Al<sub>2</sub>GaNP<sub>2</sub> (space group P3m1, trigonal) (at 4.5 GPa) was studied in r2SCAN0, where its calculated E<sub>g</sub> (direct) equals 1.203 eV.
Within DFT-PBEsol, Ti<sub>3</sub>Co<sub>3</sub>Ge<sub>2</sub>Si (space group P-62m, hexagonal) is found to have a volume per atom of 13 Å³ per atom.
Within PBE+D3(BJ), In7CCl12 (space group R-3) (remark: doubtful: it includes the strain energy of another functional's geometry) is found to have an E<sub>f</sub> of -0.8 eV per atom.
BaAg2O2 (space group I41/amd) was studied in DFT-r2SCAN, where its E<sub>f</sub> equals -1.3 eV per atom.
In<sub>2</sub>TeS (space group Ima2, orthorhombic) was studied in DFT-PBE, where its lattice constant a equals 6.880 Å, its b-axis length equals 8.442 Å, its cell length c equals 8.316 Å, its density ρ equals 5.353 g/cm^3, its mean nearest-neighbor separation equals 2.828 Å and its shortest Te nearest-neighbour distance equals 2.841 Å.
FeTi2S2Se2 (space group C2/m) was studied in revPBE, where its density of electronic states g(E) within roughly 0.2 eV on either side of the Fermi level equals 0.557 states/eV per atom.
Within DFT-PBE, Fe2PtNi2 (space group R-3m) is found to have a density of electronic states g(E) within roughly 0.2 eV on either side of the Fermi level of 0.831 states/eV per atom, a DOS spin polarization near E<sub>F</sub> of -58.16 % and a largest single-site spin moment (m<sub>max</sub>) of 2.706 Bohr magnetons.
Within PBE+D3(BJ), MoSeTe (space group R3m, rhombohedral) is found to have an electron band mass of 0.53 m_e.
Within DFT-PBEsol, WC-type MoP (-1.2% biaxial strain in the (0001) plane) is found to have a density of electronic states g(E) within roughly 0.2 eV on either side of the Fermi level of 0.362 states/eV per atom, a Fermi velocity averaged over the Fermi surface of 6.597 10⁵ m/s, a strain energy of 5.335 meV/atom and a mean in-plane stress (negative in compression) of -4.940 GPa.
WC-type ZrS was studied in DFT-PBEsol (remark: doubtful), where its density of electronic states g(E) within roughly 0.2 eV on either side of the Fermi level equals 0.121 states/eV per atom.
Within DFT-PBEsol, LiZnPO<sub>4</sub> (space group I-4, tetragonal) (-1% uniaxial strain along [001]) is found to have a hole effective mass (harmonic mean over directions) of 2.763 m_e, a strain energy of 0.174 meV/atom and a uniaxial stress (tension positive) of -0.368 GPa.
Li<sub>6</sub>NBi (space group P-6m2, hexagonal) (on the lattice of Li6NSb) was studied in SCAN, where its density of electronic states g(E) within roughly 0.2 eV on either side of the Fermi level equals 0.039 states/eV per atom.
Within DFT-PBEsol, HfTi<sub>3</sub>N<sub>4</sub> (space group C2/m, monoclinic) is found to have a volume per atom of 10 Å³ per atom.
SnCSi<sub>2</sub>O<sub>8</sub> (space group C2, monoclinic) was studied in DFT (LDA) (remark: doubtful: it includes the strain energy of another functional's geometry), where its E<sub>f</sub> equals -2.2 eV per atom.
HfMoN<sub>2</sub> (space group Imm2, orthorhombic) was studied in DFT-r2SCAN, where its density of electronic states g(E) within roughly 0.2 eV on either side of the Fermi level equals 0.350 states/eV per atom.
Within HSE06@PBE, β-tridymite SiO2 (space group P63/mmc) is found to have a calculated E<sub>g</sub> (direct) of 7.208 eV. As measured, SiO2 (P42/mnm) has an optical gap of 8.75 eV (single crystal, 290 K, optical absorption threshold).
Ag<sub>5</sub>PS<sub>4</sub>Cl<sub>2</sub> (space group Amm2, orthorhombic) was studied in DFT-PBE, where its volume per atom equals 22 Å³ per atom. When Ag5PS4Cl2 (Amm2) is measured, the volume is 21.53 Å³/atom (diffraction).
Within DFT-r2SCAN, YSc<sub>2</sub>N<sub>3</sub> (space group P2<sub>1</sub>/m, monoclinic) is found to have a volume per atom of 12 Å³ per atom.
Fe<sub>4</sub>STe<sub>3</sub> (space group Pmm2, orthorhombic) (+2% biaxial strain in the (100) plane, other dimensions held) was studied in DFT-r2SCAN, where its density of electronic states g(E) within roughly 0.2 eV on either side of the Fermi level equals 0.626 states/eV per atom, its DOS spin polarization near E<sub>F</sub> equals 12.98 % and its largest single-site spin moment (m<sub>max</sub>) equals 2.638 Bohr magnetons.
Within DFT (LDA), AlSb (space group F-43m) (+1.5% biaxial strain in the (001) plane) is found to have a volume per atom of 29 Å³ per atom. Measurements on unstrained AlSb (F-43m) find a volume of 28.86 Å³/atom (diffraction).
Co<sub>3</sub>NiCu<sub>3</sub>Zn (space group P-6m2, hexagonal) was studied in PW91, where its density of electronic states g(E) within roughly 0.2 eV on either side of the Fermi level equals 0.813 states/eV per atom, its DOS spin polarization near E<sub>F</sub> equals -53.38 % and its largest single-site spin moment (m<sub>max</sub>) equals 1.526 Bohr magnetons.
Pt<sub>2</sub>AgCu (space group Fm-3m, cubic) was studied in EAM (force field), where its minimum optical phonon frequency ω<sub>min</sub> at the Γ point (imaginary modes negative) equals 105.9 1/cm.
Within PBE+D3(BJ), 1T-PtSe2 (space group P-3m1) is found to have a minimum optical phonon frequency ω<sub>min</sub> at the Γ point (imaginary modes negative) of 159.1 1/cm.
Ga<sub>2</sub>AlN<sub>3</sub> (space group P6<sub>3</sub>mc, hexagonal) was studied in DFT-PBE, where its density ρ equals 5.066 g/cm^3, its mean nearest-neighbor separation equals 1.935 Å, its lattice constant a equals 3.188 Å, its cell length c equals 15.53 Å and its ⟨d⟩ from the Ga site to its 4 NNs equals 1.962 Å.
Within DFT-PBEsol, CsSnI2Br perovskite (space group P4/mmm) (+1.5% uniaxial strain along [100], other dimensions held) is found to have a minimum optical phonon frequency ω<sub>min</sub> at the Γ point (imaginary modes negative) of -62.80 1/cm.
GaIn3O6 (space group Pm) was studied in mBJ, where its electron band mass equals 0.30 m_e.
wurtzite AlAs (+0.75% uniaxial strain along [1-100]) was studied in DFT-PBE, where its calculated energy band gap equals 1.6 eV. In experiments on unstrained AlAs (F-43m), the band gap is 2.16 eV (298 K).
Within DFT-r2SCAN, Hf2ZrCN (space group R3m) (-1% biaxial strain in the (0001) plane) is found to have a volume per atom of 14 Å³ per atom.
OsSb<sub>2</sub> (space group Pnnm, orthorhombic) was studied in DFT-PBEsol, where its density ρ equals 11.28 g/cm^3, its mean nearest-neighbor separation equals 2.622 Å, its lattice constant a equals 5.955 Å, its b-axis length equals 6.689 Å, its cell length c equals 3.206 Å and its ⟨d⟩ from the Os site to its 6 NNs equals 2.648 Å. Experimentally, it has a density of 11.291 g/cm³ (loellingite) and a = 5.941, b = 6.687, c = 3.211 Å (diffraction, on the paper's own axes).
Sc4GaN5 (space group C2/m) (-2% biaxial strain in the (100) plane) was studied in DFT-PBE, where its volume per atom equals 11 Å³ per atom.
CrB-type SrSi (space group Cmcm, orthorhombic) was studied in optB88-vdW (remark: doubtful), where its Fermi velocity averaged over the Fermi surface equals 3.697 10⁵ m/s.
Within rev-vdW-DF2, GeBi<sub>2</sub>Sb<sub>2</sub>Te<sub>7</sub> (space group P-3m1, trigonal) (+1% biaxial strain in the (0001) plane) is found to have a strain energy of 1.281 meV/atom and a mean in-plane stress (negative in compression) of 0.649 GPa.